Calculated properties

Pb<sub>3</sub>CdSe<sub>2</sub>Te<sub>2</sub> (space group #160) by HSE -> calculated band gap 1.27 eV
HfCuSn (space group #216) by DFT-LDA -> density of states within about 0.2 eV of the Fermi level 0.515 states/eV per atom, mean Fermi velocity 5.504 10⁵ m/s, shear modulus (Hill average) 64.59 GPa, Young's modulus (Hill average) 167.7 GPa, elastic constant C11 235.6 GPa, elastic constant C12 89.86 GPa
InSbTe<sub>4</sub> (space group #12) by HISS+SOC -> calculated band gap 0.00 eV
HfZr<sub>3</sub>Cu<sub>2</sub> (space group #99) by PET-OMAD-S (machine-learned potential) -> shear modulus (Hill average) 38.67 GPa, Young's modulus (Hill average) 103.6 GPa, elastic constant C11 149.1 GPa, elastic constant C12 75.23 GPa, elastic constant C13 95.66 GPa, elastic constant C33 133.8 GPa
rutile GeO2 (space group P42/mnm), -1% uniaxial strain along [001] by AM05 -> volume 9.4 Å³/atom [experiment: unstrained GeO2 (P42/mnm): volume 9.26 Å³/atom (diffraction)]
rubidium tetrafluoroaurate (space group #71) by GGA-PBEsol -> volume 17.4 Å³/atom [experiment: RbAuF4 (I4/mcm): volume 18.86 Å³/atom (diffraction)]
L12 PtNi<sub>3</sub>, (110) plane strained biaxially by -1% by DFT-LDA -> density of states within about 0.2 eV of the Fermi level 1.781 states/eV per atom, mean Fermi velocity 2.376 10⁵ m/s, spin polarisation near the Fermi level -43.09 %, largest spin moment on one atom 0.512 μB
La<sub>2</sub>YTl<sub>3</sub>Se<sub>6</sub> (space group #12) by GGA-PBEsol -> calculated band gap 1.23 eV
Sc<sub>3</sub>Ru<sub>2</sub>Zn (space group #123) by PET-OMat-S (machine-learned potential) -> lowest optical phonon at the zone centre (negative if imaginary) 90.50 cm⁻¹
Ti<sub>2</sub>ZrNi<sub>4</sub>Sb<sub>4</sub> (space group #121) by HSE -> calculated band gap 0.96 eV
chalcopyrite silver aluminum sulfide by PET-OMAD-S (machine-learned potential) -> volume 20.7 Å³/atom [experiment: volume 20.80 Å³/atom (diffraction)]
Cs<sub>2</sub>SrMg<sub>2</sub>S<sub>4</sub> (space group #12), (001) plane strained biaxially by -0.8% by r²SCAN -> lowest optical phonon at the zone centre (negative if imaginary) 39.82 cm⁻¹